Within vdW-DF3-opt1, TiTa₅Pt₂ in P4̄m2 is found to have an atomic volume of 16.8 A^3/atom. Within PBEsol, Ca₄Au₂Ge in R3̄m is found to have an atomic volume of 25.8 A^3/atom. Within SevenNet-l3i5 (machine-learned potential), anhydrous lithium hydroxide (LiOH) in Ama2 is found to have an atomic volume of 8.1 A^3/atom. Experimentally, LiOH (P4/nmm) has a volume of 9.08 Å³/atom (diffraction). Within EAM (force field), TiAu₈ in I4/mmm is found to have an atomic volume of 17.2 A^3/atom. Within PBEsol, Sc₄BiTe₃ in Pmmm is found to have an atomic volume of 24.9 A^3/atom. elemental tantalum (Ta) in Im3̄m was studied in SevenNet-0 (machine-learned potential), where its atomic volume equals 18.3 A^3/atom. Experiment gives it a volume of 18.01 Å³/atom (diffraction). Within PBEsol+D3(BJ), Zn₂GeSiAs₄ in I4̄ is found to have an atomic volume of 21.3 A^3/atom. Within r2SCAN, In₅N₂P₃ in Cm is found to have an atomic volume of 21.1 A^3/atom. Cu₄Zn₂SiGeS₈ in Amm2 was studied in MACE-MPA-0 (machine-learned potential), where its atomic volume equals 18.8 A^3/atom. CsCO in I4/mmm was studied in MS-B86bl, where its atomic volume equals 23.5 A^3/atom. ScInS₂ in R3̄m was studied in r2SCAN, where its atomic volume equals 22.7 A^3/atom. CaCuAuSiSe₄ in C2 was studied in PET-OMat-S+D3(BJ) (machine-learned potential), where its atomic volume equals 22.2 A^3/atom. Zr₂Mo₃Si₄ in P2₁/c was studied in r2SCAN, where its atomic volume equals 15.6 A^3/atom. HoPd₂Si₂ in I4/mmm was studied in r2SCAN, where its atomic volume equals 16.9 A^3/atom. When it is measured, the volume is 17.34 Å³/atom (diffraction). Ti5Pt3 in Cmmm was studied in EAM (force field), where its atomic volume equals 16.5 A^3/atom. Within PET-MAD-S 1.6 (machine-learned potential), Ra₂AuO₃ in Immm is found to have an atomic volume of 19.8 A^3/atom.